| compound | space group | case | experiment | theory | remark | result |
|---|---|---|---|---|---|---|
| BaAlGaTe4 | P-42m, tetragonal | - | - | HSE | - | calculated band gap 1.73 eV |
| ScAgZn2 | F-43m | - | - | HSE | - | volume 17.0 Å³ per atom |
| Zr2Se | P4/nmm | - | Zr2Se (Pnnm): volume 19.91 Å³/atom (diffraction) | HSE12s+SOC | - | volume 21.3 Å³ per atom |
| LiSeSbS | Pm, monoclinic | on the lattice of LiSeAsS | - | PET-OMAD-S (machine-learned potential) | without LO-TO splitting | highest zone-center phonon 341 cm⁻¹ |
| vanadium tetraphosphide | C2/m, monoclinic | - | - | r²SCAN | - | volume 15.6 Å³ per atom |
| Pb2Hg3Te5 | I-4m2, tetragonal | on the lattice of Cd2Hg3Te5 | - | SevenNet-l3i5 (machine-learned potential) | - | lowest optical phonon at the zone centre (negative if imaginary) -31.93 cm⁻¹ |
| ordered Sn0.5Si0.5Pb3 | P3m1, trigonal | - | - | PET-OMat-S (machine-learned potential) | - | volume 39.3 Å³ per atom |
| AgGaSn2 | P4/mmm, tetragonal | - | - | r²SCAN | - | lowest optical phonon at the zone centre (negative if imaginary) 26.48 cm⁻¹ |
| WPtNi2 | I-4m2 | - | - | MACE-MPA-0 (machine-learned potential) | - | shear modulus (Hill average) 102.3 GPa; Young's modulus (Hill average) 273.0 GPa; elastic constant C11 339.8 GPa; elastic constant C12 238.7 GPa; elastic constant C13 218.5 GPa; elastic constant C33 445.3 GPa |
| BaRh3B2 | P6/mmm | - | - | LDA | doubtful: it includes the strain energy of another functional's geometry | formation energy -0.45 eV per atom |
| PbSn4Se5 | R-3m, rhombohedral | - | - | PET-OMat-S (machine-learned potential) | - | shear modulus (Hill average) 22.71 GPa; Young's modulus (Hill average) 58.63 GPa; elastic constant C11 75.49 GPa; elastic constant C12 25.12 GPa; elastic constant C13 38.89 GPa; elastic constant C33 63.68 GPa |
| ilmenite CdSnO3 | R-3 | +1.2% biaxial strain in the (10-10) plane | unstrained CdSnO3 (ilmenite, R-3): band gap 3.07 eV | RS-DDH | - | calculated smallest direct gap 3.290 eV |
| 4H-Ag | P63/mmc | -2.4% uniaxial strain along [11-20] | unstrained Ag (Fm-3m): band gap 0 eV (a metal, no gap) | HSE | - | calculated band gap 0.00 eV |
| MgScV2N | P4/mmm, tetragonal | - | - | PET-MAD-S 1.6 (machine-learned potential) | - | bulk modulus 147 GPa |
| Ge5SnS5Te | P3m1 | -3.6% biaxial strain in the (0001) plane | - | rVV10 | - | lattice constant a 3.703 Å; lattice constant c 24.78 Å; density 4.344 g/cm³; mean distance to the nearest neighbour 2.596 Å; shortest distance from Sn to its first shell of neighbours 2.990 Å; longest distance from Sn to its first shell of neighbours 2.990 Å |
| 4H-Ge | P63/mmc | +1.2% biaxial strain in the (11-20) plane | - | GGA-PBEsol | - | calculated band gap 0.00 eV |
| BeHg2ZnTe4 | R3m | - | - | r²SCAN | - | calculated band gap 0.39 eV |
| BaAuZnGa2 | I-4m2 | - | - | GGA-PBEsol | - | resistivity times mean free path, ρλ (along c) 17.45 10⁻¹⁶ Ω m² |
| ordered AgAlSe1.5Te0.5 | C2, monoclinic | - | - | GGA-PBEsol | without LO-TO splitting | highest zone-center phonon 348 cm⁻¹ |
| MgNi2As2 | Fmmm, orthorhombic | - | - | HSE12 | - | calculated band gap 0.00 eV |
| NiPSe | P3m1 | on the lattice of NiPTe | - | PBEsol+DMFT | - | largest lasting moment of a d shell in the paramagnet 0.013 μB; largest instantaneous moment of a d shell 1.042 μB; mass enhancement of the quasiparticles 1.085 |
| GeSiC | Imm2, orthorhombic | +3% uniaxial strain along [100], other dimensions held | - | GGA-PBEsol | - | density of states within about 0.2 eV of the Fermi level 0.069 states/eV per atom; energy relative to the unstrained cell 8.624 meV/atom; uniaxial stress, positive in tension 6.860 GPa |
| rhombohedral graphite (carbon) | - | at 4.5 GPa | C (diamond, Fd-3m) at ambient pressure: highest zone-centre phonon 1332 cm⁻¹ (single crystal, Raman) | rev-vdW-DF2 | doubtful: the k-mesh, or the interpolation on it, may be too coarse; without LO-TO splitting | highest zone-center phonon 1572 cm⁻¹ |
| Zn6MgS6Se | R3m, rhombohedral | - | - | HSE | - | calculated band gap 2.78 eV |
| In5N2PAs2 | Cm, monoclinic | - | - | HISS+SOC | - | calculated smallest direct gap 0.301 eV; hole mass (harmonic mean over directions) 0.086 m_e |
| Ba2V3O9 | P21 | -0.5% biaxial strain in the (001) plane | - | r²SCAN | - | lowest optical phonon at the zone centre (negative if imaginary) 46.26 cm⁻¹ |
| Si6CSn2Ge3 | C2, monoclinic | +1.6% biaxial strain in the (001) plane, other dimensions held | - | SevenNet-0 (machine-learned potential) | - | energy relative to the unstrained cell 5.469 meV/atom; mean in-plane stress, positive in tension 2.544 GPa |
| NbVRh2Pt2Zn2 | C222, orthorhombic | - | - | OFR2 | - | formation energy -0.54 eV per atom |
| ordered HgSe0.2Te0.8 | I-4m2, tetragonal | - | - | Stillinger-Weber (force field) | without LO-TO splitting | highest zone-center phonon 201 cm⁻¹ |
| InNiSb | F-43m, cubic | - | - | rev-vdW-DF2 | - | volume 20.4 Å³ per atom |
| SrClBr | R-3m | -1% biaxial strain in the (11-20) plane | - | HSE06+BSE | - | refractive index at 589 nm with excitons 1.918 |
| Pd3Hg | I4/mmm | - | - | r²SCAN | - | density of states within about 0.2 eV of the Fermi level 0.700 states/eV per atom; mean Fermi velocity 3.482 10⁵ m/s |